Ag2InBSe4 in I-4, #82 by r²SCAN+rVV10 -> minimum site-exchange energy of two unlike atoms 0.67 eV
AlSbO4 in Cmmm, #65, start: r²SCAN by GW (G₀W₀@r²SCAN) -> theoretical energy gap 4.7 eV
Na2Mg3SnS6 in C2/m, #12 by HSE06 hybrid DFT -> total magnetic moment per atom 0.0 μ_B/atom
Sc4Ir3Zn in I4/mmm, (101) surface by r2SCAN meta-GGA -> surface energy per unit area 1.7 J m-2
Sr2Hf7O16 in R-3, (11-23) surface by r2SCAN meta-GGA -> E_ads of H2O (this calculation's functional) -0.93 eV
KSi3As3 in Pbam, #55 by derived from HSE06, and from the study of doping limits (r²SCAN, against HSE06's band edges) -> doping-limit window width 2.14 eV
Fe5Ir3 in Cmmm by r2SCAN meta-GGA -> elongation of the equilibrium crystal habit 1.001, flatness of the equilibrium crystal habit 1.02, average surface energy γ_avg of the Wulff particle 2.56 J m-2, formation energy at a particle size of 5 nm 0.092 eV atom⁻¹, Wadell sphericity of the Wulff polyhedron 0.96
SrNiAl4(001) surface in Pmma, #51, non-spin-polarized by r2SCAN meta-GGA -> workfunction 2.7 eV
LiSr4B3N6 in Im-3m, #229, neutral nitrogen vacancy defect, N-rich chemical potentials by r2SCAN meta-GGA -> energy of formation 3.7 eV
CuBe2AlTe4 in I-42m, #121, neutral copper vacancy defect, Cu-rich chemical potentials by r²SCAN+rVV10 -> energy of formation 0.5 eV
β-ZrMo2O8 by G0W0 with spin-orbit coupling -> theoretical energy gap 4.8 eV
CdSb4Se7 in P-3m1, #164 by r²SCAN+rVV10 -> total magnetic moment per atom 0.0 μ_B/atom
BaCuScS3 in Cmcm, #63 by HSE06 hybrid DFT -> theoretical energy gap 1.8 eV [lab value: band gap 2.06 eV (powder, diffuse reflection spectroscopy)]
Ba2SrWO6 in R-3, #148 by HSE06 hybrid DFT -> theoretical minimum vertical gap between the valence and conduction bands 4.51 eV, density ρ 6.76 g cm⁻³, signed distance to the hull of all other phases (positive above) -36 meV/atom
TiVAl2 in P4/mmm, #123 by r2SCAN meta-GGA -> modulus of rigidity 67 GPa, modulus of elasticity 169 GPa
Ni2CrSe4 in C2/m, (101) surface by r2SCAN meta-GGA -> workfunction 5.4 eV